Simulation summary

Task: estimate the r²SCAN result for ScHf4Ir3Pt2Sn2Bi2Te in Cm.
Answer: rigidity modulus 65 GPa and E 169 GPa

Q: What does r²SCAN+rVV10 give for W4Sn3S11 in P-3?
A: The rigidity modulus is 17 GPa and the E is 45 GPa.

Task: estimate the r²SCAN+U result for a (100) slab of FeSbO4 (iron antimonate) in I41md.
Answer: E_vac − E_VBM 7.5 eV

Task: estimate the HSE result for Ag2GeO3 (silver metagermanate) in P42/n.
Answer: calculated direct gap E_g^dir 1.60 eV

Task: estimate the r²SCAN result for Cd3Cs2Te4 in Ibam.
Answer: net spin moment 0.0 μ_B/atom

Task: estimate the HSE result for GaIn4Sc3CaSr3O16 in Pm.
Answer: calculated direct gap E_g^dir 4.61 eV and calculated band gap with SOC 4.50 eV

Q: What does HSE give for TiZr2O6 in P42/mnm?
A: The heat of formation is -3.4 eV atom⁻¹.

Q: What does r²SCAN give for Y2Ta3Ge4 in P21/c?
A: The heat of formation is -0.7 eV atom⁻¹.

Task: estimate the r²SCAN result for Ca2La3Nb3O14 in P1.
Answer: heat of formation -3.4 eV atom⁻¹

Task: estimate the r²SCAN result for the (310) surface of Sr3SnO4 in I-43m.
Answer: E_surf 0.7 J m-2

Q: What does r²SCAN give for AgCu4Dy in F-43m?
A: The bulk resistivity at room temperature is 30 micro-ohm cm.

Q: What does r²SCAN give for AlAsO3 (aluminum arsenite) in R-3?
A: The r2SCAN high-frequency relative permittivity is 3.16.

Q: What does r²SCAN give for Bi2O2Te (bismuth oxytelluride) in Amm2?
A: The atomic volume is 22 Å3/atom.

Q: What does Boltzmann equation in PET-OMat, on a structure that the potential relaxed and DFT didn't give for NpTlO4 in P21/c (temperature: 300)?
A: The average lattice thermal conductivity at 300 K from the Boltzmann transport equation with a machine-learned potential is 0.80 W m⁻¹ K⁻¹, the lattice thermal conductivity (LTC) along the highest-LTC direction, MLFF-based BTE, 300 K is 1.11 W m⁻¹ K⁻¹, the κ_L along the lowest-κ direction at 300 K (MLIP, BTE) is 0.21 W m⁻¹ K⁻¹, the κ_ph anisotropy ratio (max/min, 300 K, MLFF + BTE) is 5.32, the MLIP-BTE average κ_lat at 300 K with no isotope scattering is 0.80 W m⁻¹ K⁻¹ and the mean ratio of phonon linewidth to phonon frequency at 300 K from the Boltzmann equation with MLIP force constants is 7.92 %.

Q: What does r²SCAN+DMFT at 600 K with a fixed double counting, paramagnetic, with an assumed rate for phonons give for IrCo8 in I4/mmm (remark: with mostly assumed scattering)?
A: The ρ(T = 600 K) calculated within DMFT is 27 micro-ohm cm.

Task: estimate the r²SCAN result for Cu2SrP2 in I4/mmm.
Answer: net spin moment 0.0 μ_B/atom

Q: What does r²SCAN give for a (013) slab of GaInAsP in I212121?
A: The E_surf is 0.8 J m-2.

Task: estimate the r²SCAN+rVV10 result for PaSr2P3 in Immm.
Answer: incompressibility 69 GPa

Q: What does r²SCAN+U give for TcMoLaSrO6 in P21?
A: The incompressibility is 177 GPa.

Q: What does r²SCAN+rVV10 give for a (201) slab of Cs2GeCl2F2 in Pnma?
A: The E_surf is 0.2 J m-2.

In experiments on Fe2O3 (R-3c), the volume is 10.06 Å³/atom (diffraction).
Q: What does r²SCAN+U give for Fe2O3 (ferric oxide) in Pnnm?
A: The atomic volume is 12 Å3/atom.

Task: estimate the r²SCAN result for a (210) slab of spinel magnesium cobaltite (spin-unpolarized) (remark: may be polar).
Answer: E_surf 2.4 J m-2

Q: What does r²SCAN give for SrNiIn4 in Cmcm?
A: The current spin polarization (I_maj − I_min)/(I_maj + I_min) is 0.00 %, the minimum plasma frequency over all directions is 3.94 eV, the largest principal plasma frequency is 5.89 eV, the resistivity–MFP product is 16.6 10⁻¹⁶ Ω m², the resistivity times electron mean free path along the axis where the product is smallest is 12.1 10⁻¹⁶ Ω m² and the ρ × λ (worst-case axis) is 24.0 10⁻¹⁶ Ω m².

Q: What does r²SCAN+rVV10 give for PtSnSe3 in Pnma?
A: The atomic volume is 23 Å3/atom.

Task: estimate the r²SCAN+rVV10 result for Ga2BeS4 in I-4.
Answer: energy separation to the next conduction band at the CBM 0.08 eV, smallest energy separation to the next band among states near the valence band maximum 0.00 eV, m_h* along the lightest direction 0.73 m_0, largest principal effective mass of holes 1.02 m_0, energy separation between the VBM and the opposite-spin valence band edge 0.00 eV and splitting between the top two valence bands at the VBM 0.00 eV

Q: What does r²SCAN give for a (11-20) slab of MgSi10C10 in R3m?
A: The E_vac − E_VBM is 5.1 eV.

Q: What does r²SCAN give for a (0001) slab of Ga8Au5K in P-3m1 (alternative termination)?
A: The E_surf is 0.5 J m-2.

Task: estimate the Meep, on r²SCAN result for PtBaSb in P-6m2.
Answer: extinction ratio of the wire-grid polariser at a wavelength of 365 nm 13.5 dB and 365 nm transmittance as a wire-grid polarizer 71 %

As measured, BiSI (Pnma) has a formation enthalpy of -116.3 kJ/mol (powder, 298 K, decomposition pressure measurements).
Q: What does r²SCAN give for demicheleite-(I) (bismuth sulfoiodide) in Pnma?
A: The heat of formation is -0.5 eV atom⁻¹.

Q: What does r²SCAN+rVV10 give for a (100) slab of Ag3NOF8 in P4/n?
A: The E_surf is 0.3 J m-2.

Task: estimate the GGA-PBEsol result for Ag6Ca2B in Fm-3m.
Answer: atomic volume 18 Å3/atom

Task: estimate the HSE result for B21O24N5 in R32.
Answer: atomic volume 18 Å3/atom